According to HSE, AgTe3I in Pma2 has a calculated smallest direct band-gap energy E_g,dir of 1.48 eV.
At the HSE level, Mg3TeSeS in P21 shows a calculated smallest direct band-gap energy E_g,dir of 3.60 eV.
Experiment gives LaLuO3 (Pnma) an optical gap of 5.6 eV (at an unstated temperature, on a single crystal). According to HSE, lanthanum lutetium oxide in R3c has a calculated smallest direct band-gap energy E_g,dir of 5.85 eV.
At the r²SCAN+U+rVV10 level, Cs3Co2(ClO4)Cl6 in Cmm2 shows a calculated smallest direct band-gap energy E_g,dir of 3.29 eV.
At the HSE level, Tl4HgTe3 in Iba2 shows a calculated smallest direct band-gap energy E_g,dir of 0.84 eV.
At the HSE level, NaMgN in P63/mmc shows a calculated smallest direct band-gap energy E_g,dir of 1.12 eV.
According to HSEsol, cesium tetraiodoaluminate in P21/c has a calculated smallest direct band-gap energy E_g,dir of 4.31 eV, a calculated E_g (with SOC) of 4.14 eV, a ρ of 4.14 g/cm3 and an energy relative to the most stable decomposition products of -95 meV per atom.
At the GGA-PBE level, potassium trisulfide in Cmc21 shows a calculated smallest direct band-gap energy E_g,dir of 1.34 eV.
According to HSE, Na2MnH2O in R3m has a calculated smallest direct band-gap energy E_g,dir of 3.68 eV.
According to HSE, AgMnInTe3 in Cm has a calculated smallest direct band-gap energy E_g,dir of 1.31 eV.
At the HSE level, Hg3Br5Cl in Cmc21 shows a calculated smallest direct band-gap energy E_g,dir of 3.39 eV.
At the HSE level, Rb2NaP in P63/mmc shows a calculated smallest direct band-gap energy E_g,dir of 0.90 eV.
According to HSE, LuB2O4F in Amm2 has a calculated smallest direct band-gap energy E_g,dir of 7.07 eV.
According to r²SCAN, LiAlVO3 in C2 has a calculated smallest direct band-gap energy E_g,dir of 2.34 eV.
At the HSE level, YAgO2 in P63/mmc shows a calculated smallest direct band-gap energy E_g,dir of 4.35 eV.
At the HSE level, trirubidium heptaphosphide in P41 shows a calculated smallest direct band-gap energy E_g,dir of 3.14 eV, a ρ of 2.44 g/cm3 and an energy relative to the most stable decomposition products of -45 meV per atom.
According to r²SCAN, Ba2PdWO6 in Fm-3m has a calculated smallest direct band-gap energy E_g,dir of 1.79 eV.
According to r²SCAN, CrMoO3 in R3c has a calculated smallest direct band-gap energy E_g,dir of 1.56 eV.
At the HSE level, ZrNbI5 in P-1 shows a calculated smallest direct band-gap energy E_g,dir of 1.51 eV.
According to r²SCAN, CeMgW2B8 in Amm2 has a calculated smallest direct band-gap energy E_g,dir of 0.32 eV.
At the HSE level, Cs2CuTaS4 in C2 shows a calculated smallest direct band-gap energy E_g,dir of 3.43 eV.
At the r²SCAN+rVV10 level, ReNF4 in I4 shows a calculated smallest direct band-gap energy E_g,dir of 2.99 eV.
According to HSE, ordered GeTe0.5Se0.5 in R3m has a calculated smallest direct band-gap energy E_g,dir of 0.90 eV.
Experiment gives BeF2 (amorphous, vitreous) a density of 2 g/cm³. At the HSE level, coesite-type beryllium fluoride shows a calculated smallest direct band-gap energy E_g,dir of 10.89 eV, a ρ of 2.50 g/cm3 and an energy relative to the most stable decomposition products of 14 meV per atom.
At the HSE level, KInSn2 in P212121 shows a calculated smallest direct band-gap energy E_g,dir of 0.83 eV.
At the HSE level, beryllium carbonate in P21 shows a calculated smallest direct band-gap energy E_g,dir of 7.12 eV and a ρ of 2.49 g/cm3.
According to HSE, SrPbO2 in Fdd2 has a calculated smallest direct band-gap energy E_g,dir of 2.35 eV.
In the lab, ZrO2 (P21/c) shows a smallest direct gap of 5.3 eV (monoclinic, electron energy loss spectroscopy) and a density of 5.89 g/cm³ (baddeleyite). According to r²SCANh, baddeleyite (zirconium dioxide) has a calculated smallest direct band-gap energy E_g,dir of 5.09 eV, a ρ of 5.82 g/cm3 and an energy relative to the most stable decomposition products of -370 meV per atom.
Measurements on RbCoO2 (orthorhombic, Pbca) find a density of 4.46 g/cm³ (powder, directly measured, not X-ray density). According to HSE, RbCoO2 in Pna21 has a calculated smallest direct band-gap energy E_g,dir of 3.17 eV and a ρ of 4.39 g/cm3.
According to HSE, K2CaY2Se5 in R3m has a calculated smallest direct band-gap energy E_g,dir of 2.30 eV.
According to HSE, nickel carbodiimide in P63/mmc has a calculated smallest direct band-gap energy E_g,dir of 3.64 eV.
At the HSE level, CsBaAlF6 in P3m1 shows a calculated smallest direct band-gap energy E_g,dir of 8.65 eV, a ρ of 4.27 g/cm3 and an energy relative to the most stable decomposition products of 37 meV per atom.